DFT results

According to PBEsol, MnCo (Pmma) (at 8 GPa) has a mean density of states in a window of roughly ±0.2 eV centred on E_F of 0.935 states/eV per atom and a mean Fermi velocity ⟨v_F⟩ of 2.891 10⁵ m/s.

According to r2SCAN, Pb5 Se4 Te1 (R-3m) (at 4 GPa) has a change in cell volume of -6.729 %.

At the HSE06 level, Fe4 Nb1 Pd1 (F-43m) shows a magnetic moment per atom of 1.60 μ_B/atom.

According to rigid-ion Morse (force field), Ni4 O8 Si1 Sn1 (F-43m) (at 2 GPa) has a lowest ω_opt(Γ) (< 0 if imaginary) of 135.1 cm-1.

According to r2SCAN+rVV10, SnGeO2 (P4mm) (-4.5% biaxial strain in the (001) plane) has a lowest ω_opt(Γ) (< 0 if imaginary) of 127.5 cm-1.

At the rVV10 level, 4Hb-TaS2 (P63/mmc) (-1.5% biaxial strain in the (11-20) plane) shows an atomic volume of 19.3 Å3/atom. Experiment gives unstrained TaS2 (Fmm2) a volume of 35.06 Å³/atom (diffraction).

According to SevenNet-0 (machine-learned potential), sodium nitrite (NaNO2) (Imm2) has a formation enthalpy of -0.93 eV per atom. As measured, it has a formation enthalpy of -358.65 kJ/mol (298 K).

According to r2SCAN, Ge1 Si3 Sn6 (R3m) (remark: without LO-TO splitting) has a highest-frequency Γ mode without LO–TO splitting of 362 cm-1.

According to AM05, Al2 Mo1 Ni1 (Fm-3m) ((001) biaxial strain, ε = +2%) (remark: without LO-TO splitting) has a highest-frequency Γ mode without LO–TO splitting of 330 cm-1.

According to PET-OMat-S (machine-learned potential), Cd6 S3 Se2 Te1 (P31m) has a G_VRH of 15.24 GPa, a polycrystalline Young's modulus (Hill) of 41.19 GPa, an elastic constant C11 of 67.61 GPa, an elastic constant C12 of 38.25 GPa, an elastic constant C13 of 31.47 GPa and an elastic constant C33 of 77.26 GPa.

According to DD-RSH-CAM, In1 N2 Sc1 (R-3m) has a computed direct band gap of 3.534 eV.

At the r2SCAN level, BaZn4Ge2Si (P4/mmm) shows a formation enthalpy of -0.24 eV per atom.

At the HSE06 level, Al1 B1 N2 (R3m) ((0001) biaxial strain, ε = +3%) shows a computed band gap E_g of 4.52 eV.

At the r2SCAN level, Cu2 S1 Te2 (C2/m) ((001) biaxial strain, ε = -3%) (remark: without LO-TO splitting) shows a highest-frequency Γ mode without LO–TO splitting of 304 cm-1.

At the HSE06 level, Ag1 Be1 Cu1 Ge1 S4 (I-4) shows an atomic volume of 18.6 Å3/atom.

At the PBEsol level, Ag1 As1 Mn3 (P-4m2) shows a formation enthalpy of 0.58 eV per atom.

At the HSE12s level, Cd3 Se4 Zn1 (R3m) shows an atomic volume of 27.4 Å3/atom.

According to PBEsol, SrMoF6 (C2/m) (+1.5% biaxial strain in the (100) plane) has an atomic volume of 14.5 Å3/atom.

According to r2SCAN, Pb3 S1 Se3 Zn1 (Amm2) has an atomic volume of 28.1 Å3/atom.

According to r2SCAN, Ag2 Cu2 Te4 Ti1 (I-42m) ((001) biaxial strain, ε = +0.75%) has a lowest ω_opt(Γ) (< 0 if imaginary) of 45.57 cm-1.

At the PET-OMat-S (machine-learned potential) level, Fe2Ga3 (P-3m1) shows an atomic volume of 14.9 Å3/atom.

According to LDA, Ba3 S4 Sr1 (R-3m) has a lowest ω_opt(Γ) (< 0 if imaginary) of 60.89 cm-1.

At the PBEsol level, Zr3Ru (Immm) shows a formation enthalpy of -0.30 eV per atom.

At the r2SCAN level, Al1 Co1 Mn1 Pt1 (F-43m) shows an atomic volume of 13.2 Å3/atom.